Compound & Symmetry & Case & Theory & Remark & Result & experimental value \\
\hline
Sc2TiInO6 & R3 & at 6 GPa & DFT (r2SCAN) & - & a-axis lattice constant 5.294 angstrom; length of lattice vector c 14.13 angstrom; ρ_calc 5.063 g/cm³; average nearest-neighbor distance ⟨d_NN⟩ 2.035 angstrom; minimum first-shell coordination distance d_min of Sc 2.050 angstrom; distance from scandium to the furthest atom in its first coordination sphere 2.188 angstrom & - \\
CaScAl6 & P4/mmm & +1.5% biaxial strain in the (001) plane & DFT (r2SCAN) & - & a-axis lattice constant 4.246 angstrom; length of lattice vector c 8.295 angstrom; ρ_calc 2.742 g/cm³; average nearest-neighbor distance ⟨d_NN⟩ 2.940 angstrom; minimum first-shell coordination distance d_min of Sc 2.919 angstrom; distance from scandium to the furthest atom in its first coordination sphere 3.002 angstrom & - \\
Ag3Au5Al6 & Amm2 & at 5 GPa & DFT (r2SCAN) & - & a-axis lattice constant 4.796 angstrom; cell length b 4.797 angstrom; length of lattice vector c 19.23 angstrom; ρ_calc 11.04 g/cm³; average nearest-neighbor distance ⟨d_NN⟩ 2.639 angstrom; minimum first-shell coordination distance d_min of Al 2.576 angstrom & - \\
Fe2P-type Pd2Si & - & - & DFT (r2SCAN) & - & a-axis lattice constant 6.477 angstrom; length of lattice vector c 3.506 angstrom; ρ_calc 9.421 g/cm³; average nearest-neighbor distance ⟨d_NN⟩ 2.462 angstrom & a = 6.49, c = 3.45 Å (C22 type), density 9.589 g/cm³ (Fe2P type, X-ray density) \\
intermetallic V6AlSn & Pm-3 & - & DFT (r2SCAN) & - & a-axis lattice constant 4.860 angstrom; ρ_calc 6.528 g/cm³; average nearest-neighbor distance ⟨d_NN⟩ 2.376 angstrom & - \\
intermetallic HfTa3Nb4 & P4/mmm & - & DFT (r2SCAN) & - & a-axis lattice constant 4.699 angstrom; length of lattice vector c 6.684 angstrom; ρ_calc 12.29 g/cm³; average nearest-neighbor distance ⟨d_NN⟩ 2.868 angstrom & - \\
ordered MoS0.25Se0.75Te & Cm & at a pressure of 2 GPa & r²SCAN+rVV10 & - & a-axis lattice constant 27.25 angstrom; cell length b 3.383 angstrom; length of lattice vector c 5.853 angstrom; ρ_calc 7.329 g/cm³; average nearest-neighbor distance ⟨d_NN⟩ 2.556 angstrom; minimum first-shell coordination distance d_min of S 2.398 angstrom & - \\
ordered Ga0.8Al0.2Sb & Cm & (11-20) biaxial strain, ε = -0.8% & DFT (r2SCAN) & - & a-axis lattice constant 7.470 angstrom; cell length b 4.368 angstrom; length of lattice vector c 17.75 angstrom; ρ_calc 5.298 g/cm³; average nearest-neighbor distance ⟨d_NN⟩ 2.643 angstrom; minimum first-shell coordination distance d_min of Ga 2.638 angstrom & - \\
NpCuPO & P4/nmm & +2.4% uniaxial strain along [001] & DFT (PBEsol) & - & a-axis lattice constant 3.685 angstrom; length of lattice vector c 8.258 angstrom; ρ_calc 10.29 g/cm³; average nearest-neighbor distance ⟨d_NN⟩ 2.312 angstrom; minimum first-shell coordination distance d_min of O 2.271 angstrom; distance from oxygen to the furthest atom in its first coordination sphere 2.271 angstrom & unstrained NpCuPO (P4/nmm): a = 3.773, c = 8.189 Å (100 K, diffraction) \\
ordered Ge0.25Si0.75 & P-4m2 & - & DFT (r2SCAN) & - & a-axis lattice constant 3.883 angstrom; length of lattice vector c 10.98 angstrom; ρ_calc 3.147 g/cm³; average nearest-neighbor distance ⟨d_NN⟩ 2.372 angstrom & - \\
SbSO & I4/mmm & at a pressure of 6 GPa & DFT (r2SCAN) & - & a-axis lattice constant 3.760 angstrom; length of lattice vector c 13.81 angstrom; ρ_calc 5.777 g/cm³; average nearest-neighbor distance ⟨d_NN⟩ 2.172 angstrom; minimum first-shell coordination distance d_min of Sb 2.247 angstrom; distance from antimony to the furthest atom in its first coordination sphere 2.247 angstrom & - \\
sodium platinum sulfide (Na2PtS2) & Immm & - & hybrid DFT (HSE06) & - & a-axis lattice constant 3.518 angstrom; cell length b 6.711 angstrom; length of lattice vector c 8.488 angstrom; ρ_calc 5.057 g/cm³; average nearest-neighbor distance ⟨d_NN⟩ 2.604 angstrom; minimum first-shell coordination distance d_min of Pt 2.348 angstrom & - \\
intermetallic Zr2AuGa3 & R-3m & - & DFT (r2SCAN) & - & a-axis lattice constant 5.296 angstrom; length of lattice vector c 12.91 angstrom; ρ_calc 9.349 g/cm³; average nearest-neighbor distance ⟨d_NN⟩ 2.791 angstrom; minimum first-shell coordination distance d_min of Zr 3.093 angstrom; distance from zirconium to the furthest atom in its first coordination sphere 3.252 angstrom & - \\
Al4InGaP4As2 & Cm & uniaxially strained by +1.5% along [001] & DFT (r2SCAN) & - & a-axis lattice constant 20.62 angstrom; cell length b 3.945 angstrom; length of lattice vector c 6.971 angstrom; ρ_calc 3.529 g/cm³; average nearest-neighbor distance ⟨d_NN⟩ 2.396 angstrom; minimum first-shell coordination distance d_min of Al 2.355 angstrom & - \\
CuGe2As3 & Cc & - & DFT (r2SCAN) & - & a-axis lattice constant 6.845 angstrom; cell length b 11.89 angstrom; length of lattice vector c 6.864 angstrom; ρ_calc 5.460 g/cm³; average nearest-neighbor distance ⟨d_NN⟩ 2.372 angstrom; β (conventional cell) 109.2 deg & - \\
CoNi7Si2Ge2 & Pm & (010) biaxial strain, ε = +1% & DFT (r2SCAN) & - & a-axis lattice constant 5.116 angstrom; cell length b 3.663 angstrom; length of lattice vector c 7.173 angstrom; ρ_calc 8.292 g/cm³; average nearest-neighbor distance ⟨d_NN⟩ 2.321 angstrom; minimum first-shell coordination distance d_min of Ge 2.340 angstrom & - \\
Ga4Al3P4As3 & R3m & - & DFT (r2SCAN) & - & a-axis lattice constant 3.924 angstrom; length of lattice vector c 67.31 angstrom; ρ_calc 3.932 g/cm³; average nearest-neighbor distance ⟨d_NN⟩ 2.388 angstrom & - \\
intermetallic Pt2Ni3Pb4 & P3m1 & at a pressure of 3 GPa & DFT (r2SCAN) & - & a-axis lattice constant 4.286 angstrom; length of lattice vector c 10.48 angstrom; ρ_calc 13.89 g/cm³; average nearest-neighbor distance ⟨d_NN⟩ 2.618 angstrom; minimum first-shell coordination distance d_min of Ni 2.482 angstrom; distance from nickel to the furthest atom in its first coordination sphere 2.834 angstrom & - \\
intermetallic Ca2Pd3AgGa4 & P-4m2 & (001) biaxial strain, ε = -1% & DFT (r2SCAN) & - & a-axis lattice constant 4.149 angstrom; length of lattice vector c 11.05 angstrom; ρ_calc 6.862 g/cm³; average nearest-neighbor distance ⟨d_NN⟩ 2.660 angstrom; minimum first-shell coordination distance d_min of Ga 2.500 angstrom; distance from gallium to the furthest atom in its first coordination sphere 2.578 angstrom & - \\
Rb2PbI4 & C2/m & - & DFT (r2SCAN) & - & a-axis lattice constant 15.04 angstrom; cell length b 4.812 angstrom; length of lattice vector c 10.08 angstrom; ρ_calc 4.553 g/cm³; average nearest-neighbor distance ⟨d_NN⟩ 3.379 angstrom; β (conventional cell) 117.7 deg & - \\
Ti2InN MAX phase & - & - & DFT (PBEsol) & - & a-axis lattice constant 3.052 angstrom; length of lattice vector c 13.89 angstrom; ρ_calc 6.656 g/cm³; average nearest-neighbor distance ⟨d_NN⟩ 2.297 angstrom & a = 3.07, c = 13.97 Å (hexagonal), density 6.54 g/cm³ (hexagonal, X-ray density) \\
CS2 & Cmce & at a pressure of 4 GPa & HSE06+D3 & - & a-axis lattice constant 5.656 angstrom; cell length b 5.006 angstrom; length of lattice vector c 8.675 angstrom; ρ_calc 2.059 g/cm³; average nearest-neighbor distance ⟨d_NN⟩ 1.538 angstrom; minimum first-shell coordination distance d_min of S 1.538 angstrom & CS2 (Cmce): a = 6.344, b = 5.524, c = 8.997 Å (single crystal, 143 K, single-crystal X-ray diffraction, on the paper's own axes); CS2 (Cmce) at ambient pressure: density 1.554 g/cm³ \\
uranium rhodium silicide (URh2Si2) & Fmmm & (110) biaxial strain, ε = +1.5% & DFT (PBEsol) & - & a-axis lattice constant 5.573 angstrom; cell length b 5.699 angstrom; length of lattice vector c 10.13 angstrom; ρ_calc 10.32 g/cm³; average nearest-neighbor distance ⟨d_NN⟩ 2.515 angstrom; minimum first-shell coordination distance d_min of Si 2.368 angstrom & - \\
SnGe9Si2 & P-4m2 & - & DFT (r2SCAN) & - & a-axis lattice constant 4.033 angstrom; length of lattice vector c 17.14 angstrom; ρ_calc 4.935 g/cm³; average nearest-neighbor distance ⟨d_NN⟩ 2.457 angstrom & - \\
PdSiTe & Pca2_1 & (100) biaxial strain, ε = +1% & DFT (r2SCAN) & - & a-axis lattice constant 6.174 angstrom; cell length b 6.386 angstrom; length of lattice vector c 6.247 angstrom; ρ_calc 7.069 g/cm³; average nearest-neighbor distance ⟨d_NN⟩ 2.498 angstrom; minimum first-shell coordination distance d_min of Te 2.612 angstrom & - \\
Y5P4Sb & R-3m & -1.5% biaxial strain in the (10-10) plane & DFT (r2SCAN) & - & a-axis lattice constant 4.076 angstrom; length of lattice vector c 49.96 angstrom; ρ_calc 4.845 g/cm³; average nearest-neighbor distance ⟨d_NN⟩ 2.830 angstrom; minimum first-shell coordination distance d_min of Y 2.792 angstrom; distance from yttrium to the furthest atom in its first coordination sphere 3.057 angstrom & - \\
intermetallic Fe2CoMn3 & P2/m & - & DFT (PBEsol) & - & a-axis lattice constant 4.231 angstrom; cell length b 2.423 angstrom; length of lattice vector c 5.961 angstrom; ρ_calc 9.114 g/cm³; average nearest-neighbor distance ⟨d_NN⟩ 2.415 angstrom; β (conventional cell) 90.54 deg & - \\
ordered Si0.4Ge0.6 & R3m & at a pressure of 4.5 GPa & hybrid DFT (HSE06) & - & a-axis lattice constant 3.878 angstrom; length of lattice vector c 47.42 angstrom; ρ_calc 4.420 g/cm³; average nearest-neighbor distance ⟨d_NN⟩ 2.360 angstrom; minimum first-shell coordination distance d_min of Ge 2.364 angstrom; distance from germanium to the furthest atom in its first coordination sphere 2.417 angstrom & - \\
hafnium nickel silicide (HfNi2Si2) & I4/mmm & uniaxially strained by +1% along [110] & DFT (r2SCAN) & - & a-axis lattice constant 3.739 angstrom; length of lattice vector c 9.561 angstrom; ρ_calc 8.749 g/cm³; average nearest-neighbor distance ⟨d_NN⟩ 2.369 angstrom; minimum first-shell coordination distance d_min of Si 2.245 angstrom; distance from silicon to the furthest atom in its first coordination sphere 2.295 angstrom & - \\
magnesium titanium oxide (Mg2Ti3O8) & C2/m & - & DFT (r2SCAN) & doubtful: two programs disagree under PBEsol & a-axis lattice constant 10.33 angstrom; length of lattice vector c 4.931 angstrom; β (conventional cell) 110.9 deg & - \\
Ti7Te & Fm-3m & at 12 GPa & DFT (r2SCAN) & - & a-axis lattice constant 8.000 angstrom; ρ_calc 6.001 g/cm³; average nearest-neighbor distance ⟨d_NN⟩ 2.829 angstrom; minimum first-shell coordination distance d_min of Te 2.829 angstrom; distance from tellurium to the furthest atom in its first coordination sphere 2.829 angstrom; ΔV/V_0 -8.334 % & - \\
titanium indium oxide (Ti3InO) & Cmcm & - & DFT (r2SCAN) & - & a-axis lattice constant 3.060 angstrom; cell length b 11.09 angstrom; length of lattice vector c 8.801 angstrom; ρ_calc 6.102 g/cm³; average nearest-neighbor distance ⟨d_NN⟩ 2.231 angstrom & - \\